{"compound": "vanadium molybdenum sulfide VMoS4", "space_group": "P-6m2", "method": "r²SCAN+rVV10", "volume [Å³/atom]": 17.9}
{"compound": "barium gold sulfide Ba2AuS3", "space_group": "Immm", "method": "r²SCAN+rVV10", "volume [Å³/atom]": 27.7}
{"compound": "ytterbium iridium oxide Yb6IrO12", "space_group": "R-3", "method": "r2SCAN meta-GGA", "volume [Å³/atom]": 12.8}
{"compound": "Ba2B2O5", "space_group": "P21/c", "method": "r2SCAN meta-GGA", "volume [Å³/atom]": 15.7}
{"compound": "YMg5Pd intermetallic", "space_group": "Cmcm", "method": "r2SCAN meta-GGA", "volume [Å³/atom]": 22.1}
{"compound": "ScAgAl2 intermetallic", "space_group": "P4/mmm", "method": "r2SCAN meta-GGA", "volume [Å³/atom]": 17.6}
{"compound": "Ti3Pd4Sn2 intermetallic", "space_group": "P-3m1", "method": "r2SCAN meta-GGA", "volume [Å³/atom]": 16.6}
{"compound": "CeTbSe2S", "space_group": "Cmcm", "method": "r²SCAN+rVV10", "volume [Å³/atom]": 25.9}
{"compound": "barium rhodium neptunium sulfide Ba2RhNpS6", "space_group": "C2/m", "method": "r2SCAN meta-GGA", "volume [Å³/atom]": 24.4}
{"compound": "radium hafnium oxide Ra3Hf2O7", "space_group": "I4/mmm", "method": "r2SCAN meta-GGA", "volume [Å³/atom]": 16.6}
{"compound": "sodium silver plutonium chloride NaAg2PuCl6", "space_group": "R-3", "method": "r²SCAN+rVV10", "volume [Å³/atom]": 25.7}
{"compound": "sodalite-type Ca4Al6WO16", "space_group": "I-43m", "method": "r2SCAN meta-GGA", "volume [Å³/atom]": 15.2, "experimental value": "volume = 14.85 Å³/atom (diffraction)"}
{"compound": "Ca3RuGa3 intermetallic", "space_group": "C2/m", "method": "r2SCAN meta-GGA", "volume [Å³/atom]": 23.5}
{"compound": "Ba8Sb5S", "space_group": "I-4", "method": "r²SCAN+rVV10", "volume [Å³/atom]": 39.3}
{"compound": "barium copper rhodium fluoride BaCu2RhF8", "space_group": "C2/m", "method": "r2SCAN meta-GGA", "volume [Å³/atom]": 14.4}
{"compound": "nickel gold fluoride NiAuF6", "space_group": "C2/c", "method": "r²SCAN+U", "volume [Å³/atom]": 12.2}